Simulation summary

monoclinic Ba8NBi4F in C2/m, monoclinic, ε_[001] = -0.5%, uniaxial; DFT (LDA); lattice constant a 18.94 Å; cell parameter along the b axis 5.285 Å; lattice parameter c 10.46 Å; theoretical density 6.493 g/cm³; nearest-neighbor distance averaged over all atoms 2.987 Å; shortest Bi–X distance (X in the first shell) 3.389 Å
trigonal ordered HgS0.5Se0.5 in P3m1, trigonal; DFT (PBE); volume per atom 28.7 A^3/atom
orthorhombic RuNi5Cu2Al8 in Cmmm, orthorhombic; DFT (PBEsol); average DOS within approximately ±0.4 eV of the Fermi level 0.376 states/eV per atom
WSeTe, two-dimensional (2D) nanosheet; PET-OMat-S (machine-learned potential); lowest zone-center optical phonon frequency (negative if imaginary) 77.67 cm^-1
cubic Mg7Ti in Fm-3m, cubic; MACE-MPA-0 (machine-learned potential); heat of formation 0.10 eV atom⁻¹
cubic CaLaTi2O6 in Fm-3m, cubic, at p = 4.5 GPa; PBE+U+SOC; volume per atom 11.8 A^3/atom
orthorhombic Ni5Si3 in Cmmm, orthorhombic; TPSS; computed band gap 0.00 eV
In2Ga4Se3S3, two-dimensional (2D) nanosheet, uniaxial Δa/a_0 = +6%, with a the shortest lattice vector; r2SCAN+D3(BJ); CBM effective mass 0.23 mₑ
rhombohedral KCrSe2 in R-3m, rhombohedral, ε_biax = +1.5% in the (0001) plane; DFT (PBE); computed band gap 0.91 eV
rhombohedral RuCoNi2Al4 in R-3m, rhombohedral, ε_biax = -0.8% in the (0001) plane; DFT (PBE); perpendicular strain ε_⊥ along the (0001) normal 0.458 %
tetragonal NdMn2Si2 in I4/mmm, tetragonal, ε_[110] = +2.25%, uniaxial; DFT (PBEsol); average transverse strain -0.463 %
CsCl-type SiRu in Pm-3m, cubic, at p = 3 GPa; optB88-vdW; average DOS within approximately ±0.2 eV of the Fermi level 0.147 states/eV per atom
monoclinic CoNiGeSi in P21, monoclinic, -1.5% biaxial strain parallel to (100), zero out-of-plane strain; DFT (PBE); computed band gap 0.00 eV
monoclinic ordered Hf0.2Zr0.8N in C2/m, monoclinic; DFT (PBE); average DOS within approximately ±0.2 eV of the Fermi level 0.342 states/eV per atom
trigonal HfTiTaN3 in P-3m1, trigonal, ordered, space group P-3m1, 33% unlike pairs; DFT (PBE); average DOS within approximately ±0.4 eV of the Fermi level 0.376 states/eV per atom
hexagonal KCa4AsO3 in P-6m2, hexagonal; DFT (PBE); lattice constant a 7.424 Å; lattice parameter c 4.623 Å; theoretical density 2.426 g/cm³; nearest-neighbor distance averaged over all atoms 2.388 Å; shortest As–X distance (X in the first shell) 3.042 Å; longest As bond length in the first coordination shell 3.042 Å
trigonal SnGeSi2O8 in P3, trigonal, at p = 4 GPa; DFT (r2SCAN); volume per atom 16.6 A^3/atom
rhombohedral Ta4C3 in R3m, rhombohedral; DFT (PBEsol); volume per atom 12.1 A^3/atom
tetragonal GdLaAg4Sn4 in P4mm, tetragonal, +2% biaxial strain parallel to (110), zero out-of-plane strain; DFT (PBEsol) (remark: doubtful); average DOS within approximately ±0.2 eV of the Fermi level 0.632 states/eV per atom; spin polarization around the Fermi energy -39.30 %
trigonal ordered Cd0.5Zn0.5S in P3m1, trigonal, cell parameters taken from CdZnSe2; DFT (PBEsol) (remark: without LO-TO splitting); highest phonon wavenumber at q = 0 (without LO–TO splitting) 263 cm^-1
rhombohedral ZrSnSi8C10 in R3m, rhombohedral; PET-MAD-S 1.6 (machine-learned potential); c11 392.6 GPa; c12 102.5 GPa; c13 65.28 GPa; c33 459.5 GPa; c44 -121.7 GPa
hexagonal ordered Zr0.5Hf0.5N in P-6m2, hexagonal; PET-OMat-S (machine-learned potential); c44 113.3 GPa; Poisson's ratio (Hill) 0.253; polycrystalline longitudinal sound velocity 6.404 km s⁻¹; transverse wave speed c_T in a polycrystalline solid 3.684 km s⁻¹; Θ_D (elastic) 533.0 K
tetragonal ordered Zr0.5Ti0.5O2 in I-4m2, tetragonal, ε_biax = -2% in the (001) plane; DFT (PBEsol); lattice constant a 3.808 Å; lattice parameter c 10.43 Å; theoretical density 4.460 g/cm³; nearest-neighbor distance averaged over all atoms 1.969 Å; shortest Ti–X distance (X in the first shell) 1.948 Å; longest Ti bond length in the first coordination shell 1.984 Å; vs experimental value: unstrained Zr0.5Ti0.5O2 (orthorhombic, Pbcn): density = 5.15 g/cm³ (theoretical density from unit cell)
tetragonal HfTiNb2O8 in I-42m, tetragonal; mBJ; max. atomic spin moment m_s 0.899 μ_B
orthorhombic Pb2ZrSnO6 in Amm2, orthorhombic, ε_biax = -2.25% in the (100) plane; DFT (PBEsol) (remark: doubtful); energy relative to the unstrained structure 14.50 meV per atom
tetragonal K2Ag2SeTe in P4mm, tetragonal; PET-MAD-S 1.6 (machine-learned potential); heat of formation -0.78 eV atom⁻¹
orthorhombic tridymite (SiO2) in C2221, -1.5% uniaxial strain along [010]; DFT (PBEsol); lattice constant a 5.009 Å; cell parameter along the b axis 8.743 Å; lattice parameter c 8.385 Å; theoretical density 2.174 g/cm³; nearest-neighbor distance averaged over all atoms 1.615 Å; shortest Si–X distance (X in the first shell) 1.610 Å; vs experimental value: SiO2 (C2221): a = 5.034, b = 8.755, c = 8.212 Å (diffraction, on the paper's own axes); unstrained SiO2 (α-tridymite, C2221): density = 2.26 g/cm³
trigonal ZrMoN2 in P-3m1, trigonal; DFT (LDA) (remark: doubtful); average DOS within approximately ±0.2 eV of the Fermi level 0.314 states/eV per atom
tetragonal Sr2TiNbO6 in P4/mmm, tetragonal, ε_biax = +0.8% in the (100) plane; PET-MAD-S 1.6 (machine-learned potential); volume per atom 12.7 A^3/atom
monoclinic Y2ZrSiO7 in Cm, monoclinic; BLYP+U (remark: doubtful); orientationally averaged effective hole mass (harmonic average) 5.142 mₑ
trigonal GaAlNP in P3m1, trigonal, ε_[11-20] = +2.4%, uniaxial; DFT (PBEsol); energy relative to the unstrained structure 3.274 meV per atom; uniaxial tensile stress (negative in compression) 2.831 GPa
cubic Ba2YNbO6 in Fm-3m, cubic, +1% biaxial strain parallel to (111), zero out-of-plane strain; HSE06@PBE; computed band gap 4.74 eV; vs experimental value: unstrained Ba2YNbO6 (Fm-3m): band gap = 3.8 eV (powder, diffuse reflectance)